Computed values

* tetragonal ordered GaAs0.75P0.25 in I-42m, No. 121: r2SCAN volume per atom 22.1 Å³/atom
* rhombohedral Al4 Rb4 Si19 in R3c, No. 161: LAK volume per atom 22.0 Å³/atom
* CdZnO2 in P-4m2: r2SCAN volume per atom 13.9 Å³/atom
* orthorhombic B3 Ni4 in Pnma, No. 62: r2SCAN volume per atom 8.2 Å³/atom [experimental value: volume = 8.36 Å³/atom (diffraction)]
* orthorhombic P2 Ru2 S1 in Pnma, No. 62: r2SCAN+rVV10 volume per atom 14.5 Å³/atom
* orthorhombic Cr1 N3 O2 Si2 in Imm2, No. 44: r2SCAN+rVV10 volume per atom 11.9 Å³/atom
* triclinic C4 Ga5 in P-1, No. 2: r2SCAN volume per atom 14.9 Å³/atom
* tetragonal Ca1 Cd1 O2 in P4/mmm, No. 123: r2SCAN volume per atom 13.3 Å³/atom
* triclinic C3 N5 Sc1 in P1, No. 1: r2SCAN+rVV10 volume per atom 14.7 Å³/atom
* monoclinic Au1 Cr1 Sn1 Te5 in Pm, No. 6: r2SCAN+rVV10 volume per atom 28.7 Å³/atom
* hexagonal Al2 Mn1 Si1 in P63/mmc, No. 194: r2SCAN volume per atom 13.7 Å³/atom
* tetragonal Ag2 S4 Si1 Zn1 in I-4, No. 82: r2SCAN volume per atom 20.8 Å³/atom
* orthorhombic La3 Sn1 in Cmcm, No. 63: r2SCAN volume per atom 32.4 Å³/atom [experimental value: La3 Sn1 (Pm-3m): volume = 33.65 Å³/atom (diffraction)]
* triclinic Fe6 Li10 O32 P8 V1 in P1, No. 1: r2SCAN+U volume per atom 10.3 Å³/atom
* triclinic Rh2 S5 Zr1 in P-1, No. 2: r2SCAN+rVV10 volume per atom 18.5 Å³/atom
* triclinic Nb1 O4 W1 in P-1, No. 2: r2SCAN volume per atom 11.4 Å³/atom
* orthorhombic Ga5 Ni1 Si1 Sr2 in Cmcm, No. 63: r2SCAN volume per atom 20.0 Å³/atom
* AlVMoO4 in Imma: r2SCAN+U volume per atom 10.8 Å³/atom
* orthorhombic Mo1 N1 Sn1 in Pmc21, No. 26: r2SCAN+rVV10 volume per atom 15.4 Å³/atom
* monoclinic Fe10 Ni7 O24 Ti1 in C2/m, No. 12: r2SCAN volume per atom 10.1 Å³/atom
* orthorhombic Bi5 Ca3 La1 Mn1 in Pmm2, No. 25: r2SCAN volume per atom 32.3 Å³/atom
* tetragonal Bi1 Ir1 O5 Y1 in P-4m2, No. 115: r2SCAN+rVV10 volume per atom 13.1 Å³/atom
* orthorhombic B2 C5 Li1 N1 in Pnma, No. 62: r2SCAN volume per atom 8.8 Å³/atom
* trigonal Co1 Ge7 in P-3m1, No. 164: r2SCAN volume per atom 19.7 Å³/atom
* orthorhombic Mo1 N6 Zr3 in Ibca, No. 73: r2SCAN volume per atom 12.5 Å³/atom
* Zn3(AsO4)2 in Cmce: r2SCAN+rVV10 volume per atom 10.8 Å³/atom [experimental value: Zn3(AsO4)2 (P21/c): volume = 13.25 Å³/atom (diffraction)]
* hexagonal Pr2 Pt3 Rh1 in P63/mmc, No. 194: r2SCAN volume per atom 19.5 Å³/atom
* Cu2NiWO5 in P21/m: r2SCAN+U volume per atom 13.5 Å³/atom
* triclinic F4 Ni1 Pd1 in P-1, No. 2: r2SCAN+U volume per atom 12.7 Å³/atom
* SrCr2O4 in Pnma: r2SCAN+U volume per atom 11.0 Å³/atom [experimental value: SrCr2O4 (Pmmn): volume = 12.51 Å³/atom (diffraction)]
* monoclinic Cu5 In1 O4 in P2/c, No. 13: r2SCAN volume per atom 12.8 Å³/atom
* orthorhombic As2 Ba2 Ni1 in Cmcm, No. 63: r2SCAN volume per atom 27.2 Å³/atom